FeZnSn2O6 in R3, No. 146 by PBEsol+DMFT → maximum dynamically screened moment of a d shell in the paramagnetic state 3.860 Bohr magnetons, largest instantaneous d-shell magnetic moment 3.880 Bohr magnetons
Sc6Ru3Zn3BC2 in C2/m, No. 12 by PET-OMat-S (machine-learned potential) → formation enthalpy -0.4 eV per atom
Sn2Zr2S7Se in P3m1, No. 156 by rev-vdW-DF2 → formation enthalpy -1.1 eV per atom
beta-GaSe in P63/mmc, +1% uniaxial strain along [0001], other dimensions held by HSE06+D3 → calculated minimum vertical band gap 2.009 eV, median of the optical transition energies 5.859 eV, E(ε) − E(0) 0.098 meV per atom, uniaxial stress (tension positive) 0.200 GPa; vs lab value: unstrained GaSe (P63/mmc): smallest direct gap = 1.97 eV (powder, diffuse reflectance)
Pd2Al3 in P63/mmc by HSE06 → near-Fermi-level density of states (DOS, window half-width ≈ 0.2 eV) 0.296 states/eV per atom
Ba3Mn2O5 in Immm, No. 71 by CHGNet 0.3.0 (machine-learned potential) (remark: doubtful: it relaxed to a cell whose proportions differ from the given one's by over 8%) → volume 18 A^3/atom
Rh2CoPb in I4/mmm, No. 139 by LDA → formation enthalpy 0.2 eV per atom
TaWCo3Al3 in Pmm2 by PBEsol → softest optical mode frequency at q = 0 (negative if unstable) -28.12 cm⁻¹
Ba3Ta2O3S4 in P63 by HSE06 → formation enthalpy -2.3 eV per atom
Zr4FeN2 in Cmcm, No. 63, ferromagnetic (001) planes stacked antiferromagnetically by SOGGA (remark: doubtful) → largest single-site spin moment (m_max) 0.000 Bohr magnetons
CaCo2Ge2 in I4/mmm, on the lattice of GdCo2Ge2 by r2SCAN → near-Fermi-level density of states (DOS, window half-width ≈ 0.4 eV) 0.466 states/eV per atom
CoIr3 in Pm-3m, No. 221 by SCAN+rVV10 → volume 13 A^3/atom
Ca4NiCo3 in Pmm2, No. 25 by PET-OMat-S (machine-learned potential) (remark: without LO-TO splitting) → highest optical phonon frequency at Γ 337 cm⁻¹
Sc5InN6 in P4/mmm, -3% biaxial strain in the (001) plane by HSEsol → calculated energy gap 1.0 eV
SnGe3STeSe2 in Pm, No. 6, Pm ordering, 62% unlike pairs by PBEsol → volume 23 A^3/atom
NaAu3MnTe4 in P-43m, No. 215 by r2SCAN → magnetic moment 0.4 μB per atom
Sr3PbTi2O9 in P-3m1, No. 164 by HSE06 → onset energy of strong light absorption (abs. coeff. 10/μm) 4.622 eV, reflectance (589 nm) 14.07 %, refractive index n (λ = 589 nm) 2.200, 589 nm extinction coefficient 0.000, refractive index n (λ = 193 nm) 1.706, 193 nm extinction coefficient 1.134
Nb3Mn5Co3Zn in P3m1, +0.75% uniaxial strain along [0001] by PBEsol → calculated energy gap 0.0 eV
Ta3Co4Al in P4/mmm, No. 123 by LDA → near-Fermi-level density of states (DOS, window half-width ≈ 0.2 eV) 0.681 states/eV per atom
AuCu2GeTe4 in I-42m, No. 121 by PBEsol → near-Fermi-level density of states (DOS, window half-width ≈ 0.2 eV) 0.429 states/eV per atom
TiNbSb in P4/nmm, No. 129 by optB88-vdW → formation enthalpy -0.2 eV per atom
TiCoIrCu in P4_222, No. 93 by r2SCAN → volume 13 A^3/atom
TlCu2InCl6 in R-3, -0.75% uniaxial strain along [11-20] by HSE06 → calculated minimum vertical band gap 2.903 eV, E(ε) − E(0) 0.087 meV per atom, uniaxial stress (tension positive) -0.133 GPa
Mn2Co3Pt4Ni3 in P2/m, No. 10, biaxial ε∥ = +4.5%, (001) plane by PBEsol+DMFT → maximum dynamically screened moment of a d shell in the paramagnetic state 3.670 Bohr magnetons, largest instantaneous d-shell magnetic moment 3.802 Bohr magnetons